Simulation summary

DFT (r2SCAN) run on In3Al3Se2Te4 (space group Cm, monoclinic) finished: computed energy gap = 1.57 eV
DFT (PBEsol) run on Sr2AgO2Br (space group R-3m, rhombohedral) finished: computed energy gap = 2.84 eV
hybrid DFT (HSE06) run on Rb2AgRhCl6 (space group P-3m1, trigonal) finished: computed energy gap = 3.13 eV
hybrid DFT (HSE06) run on BaCaLa (space group P4/nmm, tetragonal) finished: computed energy gap = 0.00 eV
hybrid DFT (HSE06) run on La3Pd2Sn4 (space group C2/m) finished: computed energy gap = 0.00 eV
r2SCAN+D3(BJ) run on In4GaN5 (space group I4/m, tetragonal) finished: computed energy gap = 0.60 eV; vs measured: Ga0.2In0.8N (alloy, P63mc): band gap = 0.98 eV (film, 10 K, photoluminescence)
hybrid DFT (HSE06) run on Sr2Ag6Sn(10-10) surface (space group P-3m1, trigonal), 10.3 Å thick finished: computed energy gap = 0.00 eV
hybrid DFT (HSE06) run on Tl2PtCl6 (space group Fm-3m, cubic) finished: computed energy gap = 3.03 eV
WC run on NaInO2 (space group R-3m) finished: computed energy gap = 2.01 eV; vs measured: optical gap = 3.85 eV (from a Tauc plot, at an unstated temperature, by diffuse reflectance, on a powder)
hybrid DFT (HSE06) run on LaPtPdGa2(1 0 0) surface (space group P4/nmm, tetragonal), 8.6 Å thick finished: computed energy gap = 0.00 eV
DFT (PBEsol) run on SnGeSi2O8 (space group Pm, monoclinic) finished: computed energy gap = 2.28 eV
GW (G0W0 from PBE) run on Ag2HgI4 (space group I-42m, tetragonal) finished: computed energy gap = 2.45 eV; vs measured: Ag2HgI4 (I-4): band gap = 2.45 eV (nanostructure, diffuse reflectance)
hybrid DFT (HSE06) run on CsMoTeO6(11-20) surface (space group P312, trigonal), 5.4 Å thick (remark: doubtful: the cells may differ in a second way, such as a distortion that only some of them made, so their differences needn't come from the stated change) finished: computed energy gap = 0.82 eV
hybrid DFT (HSE06) run on TiCuGeSi (space group P4/nmm), (100) surface, 10.8 Å film finished: computed energy gap = 0.00 eV
hybrid DFT (HSE06) run on CaAl2Se4(1 0 0) surface (space group I422, tetragonal), 11.2 Å thick finished: computed energy gap = 3.65 eV
GW (G0W0 from r2SCAN) run on BeCN2, (100) film, about 9 Å thick (on the ordered crystal's own axes) finished: computed energy gap = 6.85 eV
hybrid DFT (HSE06) run on CsAlBiH (space group P3m1, trigonal) finished: computed energy gap = 1.16 eV
hybrid DFT (HSE06) run on CuFeSb (space group P4/nmm, tetragonal) finished: computed energy gap = 0.00 eV
TM run on Hf3Se4Te2 (space group C2/m, monoclinic) finished: computed energy gap = 0.00 eV
DFT (PBEsol) run on Sr3InAlSi2(0 1 0) surface (space group Imm2, orthorhombic), 9.5 Å thick finished: computed energy gap = 0.00 eV
hybrid DFT (HSE06) run on FeMoO4Cl (space group P4/nmm, tetragonal) (remark: not the ground state; doubtful: the k-points may have missed a band edge, or a crossing of bands) finished: computed energy gap = 2.98 eV
N12-SX run on K2Li2HfSe4(0 1 0) surface (space group C2/m, monoclinic), 6.0 Å thick finished: computed energy gap = 1.48 eV
hybrid DFT (HSE06) run on Sc3TiIr4(1 1 0) surface (space group P4/mmm, tetragonal), 8.7 Å thick finished: computed energy gap = 0.00 eV
hybrid DFT (HSE06) run on ScAuZnAl(1 1 0) surface (space group F-43m, cubic), 11.4 Å thick finished: computed energy gap = 0.00 eV